PBEsol with spin–orbit coupling run on CaPdPb in P-62m finished: unscreened plasma frequency = 3.1 eV, rms Fermi velocity = 0.46 ×10⁶ m/s, ħω_ln = 8.7 meV, λ-weighted rms phonon frequency √⟨ω²⟩ = 12 meV, λ⟨ω²⟩ = 45 meV², median phonon energy weighted by α²F(ω)/ω = 8.8 meV
r2SCAN meta-GGA run on ErNiP in P63/mmc finished: unscreened plasma frequency = 3.7 eV, rms Fermi velocity = 0.44 ×10⁶ m/s, ħω_ln = 18 meV, λ-weighted rms phonon frequency √⟨ω²⟩ = 24 meV, λ⟨ω²⟩ = 190 meV², median phonon energy weighted by α²F(ω)/ω = 18 meV
r2SCAN meta-GGA run on TmBi in Fm-3m finished: unscreened plasma frequency = 2.2 eV, rms Fermi velocity = 0.71 ×10⁶ m/s, ħω_ln = 11 meV, λ-weighted rms phonon frequency √⟨ω²⟩ = 13 meV, λ⟨ω²⟩ = 17 meV², median phonon energy weighted by α²F(ω)/ω = 14 meV
r2SCAN meta-GGA run on V2CAs MAX phase finished: plasma frequency along the a axis = 3.7 eV, ω_p (E ∥ c) = 4.8 eV
PBEsol with spin–orbit coupling run on IrIn2 in Fddd finished: unscreened plasma frequency = 3.8 eV, rms Fermi velocity = 0.43 ×10⁶ m/s, ħω_ln = 9.1 meV, λ-weighted rms phonon frequency √⟨ω²⟩ = 11 meV, λ⟨ω²⟩ = 76 meV², median phonon energy weighted by α²F(ω)/ω = 9.0 meV
r2SCAN meta-GGA run on HoRh2B2C in I4/mmm finished: plasma frequency along the a axis = 4.9 eV, ω_p (E ∥ c) = 4.4 eV
r2SCAN meta-GGA run on La4Pd3Ag in Pmm2 finished: plasma frequency along the a axis = 4.2 eV, b-axis plasma energy = 4.9 eV, ω_p (E ∥ c) = 3.5 eV
PBEsol with spin–orbit coupling run on CaIr2Ge2 in I4/mmm finished: unscreened plasma frequency = 4.1 eV, rms Fermi velocity = 0.64 ×10⁶ m/s, total DOS at the Fermi level (both spins) = 0.28 per eV per atom, electron-phonon coupling strength = 0.24, electron–phonon transport coupling constant λ_tr = 0.25, phonon energy at which the cumulative transport electron-phonon coupling reaches half its total = 14 meV
r2SCAN meta-GGA run on CaNiGe2 in Cmcm finished: plasma frequency along the a axis = 5.0 eV, b-axis plasma energy = 4.0 eV, ω_p (E ∥ c) = 5.6 eV
PBEsol with spin–orbit coupling run on Pt2CuIn in P4/mmm finished: unscreened plasma frequency = 4.7 eV, rms Fermi velocity = 0.69 ×10⁶ m/s, total DOS at the Fermi level (both spins) = 0.27 per eV per atom, electron-phonon coupling strength = 0.15, electron–phonon transport coupling constant λ_tr = 0.16, phonon energy at which the cumulative transport electron-phonon coupling reaches half its total = 12 meV
r2SCAN meta-GGA run on NiCu3 in Pm-3m finished: unscreened plasma frequency = 6.2 eV, rms Fermi velocity = 0.60 ×10⁶ m/s, total DOS at the Fermi level (both spins) = 0.46 per eV per atom, electron-phonon coupling strength = 0.10, electron–phonon transport coupling constant λ_tr = 0.11, phonon energy at which the cumulative transport electron-phonon coupling reaches half its total = 21 meV
r2SCAN meta-GGA run on BaPdGe3 in I4mm finished: plasma frequency along the a axis = 5.4 eV, ω_p (E ∥ c) = 3.9 eV
DFT (PBEsol) run on Fe4Zn5 in I4/mmm finished: majority-spin plasma energy = 4.6 eV, majority-spin DOS at E_F = 0.21 per eV per atom, λ_ep for majority-spin carriers = 0.21, electron–phonon transport coupling constant λ_tr for majority-spin carriers = 0.22, Drude plasma energy ħω_p in the minority-spin channel = 2.0 eV, density of states at the Fermi energy in the minority spin channel = 0.23 per eV per atom
r2SCAN meta-GGA run on ZrCu4Ag in F-43m finished: unscreened plasma frequency = 4.2 eV, rms Fermi velocity = 0.38 ×10⁶ m/s, total DOS at the Fermi level (both spins) = 0.63 per eV per atom, electron-phonon coupling strength = 0.48, electron–phonon transport coupling constant λ_tr = 0.47, phonon energy at which the cumulative transport electron-phonon coupling reaches half its total = 16 meV
r2SCAN meta-GGA run on Zr4C3N in Pm-3m finished: unscreened plasma frequency = 4.7 eV, rms Fermi velocity = 0.77 ×10⁶ m/s, total DOS at the Fermi level (both spins) = 0.18 per eV per atom, electron-phonon coupling strength = 0.37, electron–phonon transport coupling constant λ_tr = 0.44, phonon energy at which the cumulative transport electron-phonon coupling reaches half its total = 56 meV
r2SCAN meta-GGA run on TaW7 in Im-3m finished: unscreened plasma frequency = 7.0 eV, rms Fermi velocity = 0.94 ×10⁶ m/s, ħω_ln = 19 meV, λ-weighted rms phonon frequency √⟨ω²⟩ = 20 meV, λ⟨ω²⟩ = 83 meV², median phonon energy weighted by α²F(ω)/ω = 20 meV
r2SCAN meta-GGA run on RhPtSb2 in P-3m1 finished: unscreened plasma frequency = 6.3 eV, rms Fermi velocity = 0.83 ×10⁶ m/s, total DOS at the Fermi level (both spins) = 0.44 per eV per atom, electron-phonon coupling strength = 0.70, electron–phonon transport coupling constant λ_tr = 0.71, phonon energy at which the cumulative transport electron-phonon coupling reaches half its total = 8.0 meV
r2SCAN meta-GGA run on delta-YH2 finished: unscreened plasma frequency = 4.7 eV, rms Fermi velocity = 0.69 ×10⁶ m/s, total DOS at the Fermi level (both spins) = 0.22 per eV per atom, electron-phonon coupling strength = 0.30, electron–phonon transport coupling constant λ_tr = 0.40, phonon energy at which the cumulative transport electron-phonon coupling reaches half its total = 20 meV; vs lab value: YH2 (Fm-3m): plasma energy 4.45 eV (film, ellipsometry)
PBEsol with spin–orbit coupling run on Pd5HgAs in P4/mmm finished: unscreened plasma frequency = 5.0 eV, rms Fermi velocity = 0.64 ×10⁶ m/s, total DOS at the Fermi level (both spins) = 0.37 per eV per atom, electron-phonon coupling strength = 0.19, electron–phonon transport coupling constant λ_tr = 0.20, phonon energy at which the cumulative transport electron-phonon coupling reaches half its total = 13 meV
PBEsol with spin–orbit coupling run on aurostibite (AuSb2) finished: unscreened plasma frequency = 4.7 eV, rms Fermi velocity = 0.73 ×10⁶ m/s, total DOS at the Fermi level (both spins) = 0.39 per eV per atom, electron-phonon coupling strength = 0.45, electron–phonon transport coupling constant λ_tr = 0.46, phonon energy at which the cumulative transport electron-phonon coupling reaches half its total = 6.6 meV
r2SCAN meta-GGA run on Nb3Se4 in P63/m finished: unscreened plasma frequency = 1.7 eV, rms Fermi velocity = 0.21 ×10⁶ m/s, ħω_ln = 16 meV, λ-weighted rms phonon frequency √⟨ω²⟩ = 20 meV, λ⟨ω²⟩ = 280 meV², median phonon energy weighted by α²F(ω)/ω = 16 meV
r2SCAN meta-GGA run on LaB6 in Pm-3m finished: unscreened plasma frequency = 5.5 eV, rms Fermi velocity = 1.02 ×10⁶ m/s, total DOS at the Fermi level (both spins) = 0.11 per eV per atom, electron-phonon coupling strength = 0.23, electron–phonon transport coupling constant λ_tr = 0.24, phonon energy at which the cumulative transport electron-phonon coupling reaches half its total = 14 meV; vs lab value: plasma energy 4.2 eV (single crystal, conduction electrons, free-electron part of permittivity zero, Kramers-Kronig of reflectivity), electron–phonon coupling constant 0.33 (by McMillan's formula, from superconducting transition temperature)
PBEsol with spin–orbit coupling run on Nb2MoSn in P42/mmc finished: plasma frequency along the a axis = 2.2 eV, ω_p (E ∥ c) = 2.3 eV
r2SCAN meta-GGA run on Ca4PtGa3 in Pmm2 finished: unscreened plasma frequency = 3.4 eV, rms Fermi velocity = 0.46 ×10⁶ m/s, total DOS at the Fermi level (both spins) = 0.55 per eV per atom, electron-phonon coupling strength = 0.40, electron–phonon transport coupling constant λ_tr = 0.50, phonon energy at which the cumulative transport electron-phonon coupling reaches half its total = 10 meV